DFT (r2SCAN) gives ScFe4P2 in P42/mnm a calculated VBM–CBM gap of 0.00 eV. hybrid DFT (HSE06) predicts that AlVFe2 in P4/mmm has a calculated VBM–CBM gap of 0.97 eV. hybrid DFT (HSE06) predicts that Sn3CaNaGeAs4 in Pm has a calculated VBM–CBM gap of 0.00 eV. hybrid DFT (HSE06) gives BeKRbSiSe4 in F222 a calculated VBM–CBM gap of 3.56 eV. DFT (r2SCAN) predicts that Na2As7Te12 in C2/m has a calculated VBM–CBM gap of 0.00 eV. DFT (r2SCAN) gives ZrU3N4 in Cmmm a calculated VBM–CBM gap of 0.00 eV. hybrid DFT (HSE06) predicts that Hg2PdSb2F18 in P-3 has a calculated VBM–CBM gap of 4.07 eV. hybrid DFT (HSE06) gives ordered In0.25Ga0.25Al0.5P in Pmn2_1 a calculated VBM–CBM gap of 2.20 eV. hybrid DFT (HSE06) gives Ba11Sb4Te5 in Cc a calculated VBM–CBM gap of 1.69 eV. hybrid DFT (HSE06) predicts that BiLaOS2 in Pmn2_1 has a calculated VBM–CBM gap of 1.31 eV. Experiment gives BiLaOS2 (tetragonal layered, CeOBiS2 type, P4/nmm) a band gap of 1.0 eV (powder, diffuse reflectance). hybrid DFT (HSE06) gives HfNa2GeO5 in P4/nmm a calculated VBM–CBM gap of 5.84 eV. r2SCAN+rVV10 predicts that Li2IrGa6As7 in C2 has a calculated VBM–CBM gap of 0.00 eV. r2SCAN+rVV10 gives Nb2SnInS4 in Pmm2 a calculated VBM–CBM gap of 0.00 eV. r2SCANh gives W8SnSr15O40 in P1 a calculated VBM–CBM gap of 3.36 eV. hybrid DFT (HSE06) gives V4Cr11O24 in R3 a calculated VBM–CBM gap of 2.23 eV. r2SCANh gives VAg3S4 in I-42m a calculated VBM–CBM gap of 1.04 eV. DFT-PBEsol gives TaTlO3 in Pm-3m a calculated VBM–CBM gap of 0.61 eV. DD-r2SCANH with spin-orbit coupling predicts that CdTl2O2 in R-3m has a calculated VBM–CBM gap of 1.39 eV. r2SCAN+U+rVV10 gives V2BF10 in P1 a calculated VBM–CBM gap of 0.81 eV. hybrid DFT (HSE06) gives Ti3CsO6 in Immm a calculated VBM–CBM gap of 0.53 eV. DFT (r2SCAN) gives Zr6GeTa2O18 in P2_1 a calculated VBM–CBM gap of 3.06 eV. hybrid DFT (HSE06) predicts that bismuthyl nitrate in P2_1/c has a calculated VBM–CBM gap of 3.97 eV. hybrid DFT (HSE06) predicts that Mo4SiTe8 in F-43m has a calculated VBM–CBM gap of 0.31 eV. an optimally tuned hybrid with spin-orbit coupling predicts that AlCsSi4Te10 in I-4 has a calculated VBM–CBM gap of 2.98 eV. hybrid DFT (HSE06) gives Ga3Sb2As in Cmc21 a calculated VBM–CBM gap of 0.94 eV. r2SCAN+D4 predicts that Ti2GeTe2 in P-3c1 has a calculated VBM–CBM gap of 0.00 eV. r2SCANh predicts that NbIrTi7Hf15O48 in Cmm2 has a calculated VBM–CBM gap of 2.07 eV. hybrid DFT (HSE06) predicts that CaHf15O31 in P1 has a calculated VBM–CBM gap of 5.06 eV. DFT (r2SCAN) gives Ga2(SeO4)3 in R-3 a calculated VBM–CBM gap of 3.63 eV. hybrid DFT (HSE06) predicts that Ba3SrF8 in I4/mmm has a calculated VBM–CBM gap of 8.67 eV. DFT (r2SCAN) predicts that Al11AuTi4 in I4/mmm has a calculated VBM–CBM gap of 0.00 eV. hybrid DFT (HSE06) predicts that W3Cr2O12 in Pbcn has a calculated VBM–CBM gap of 4.64 eV.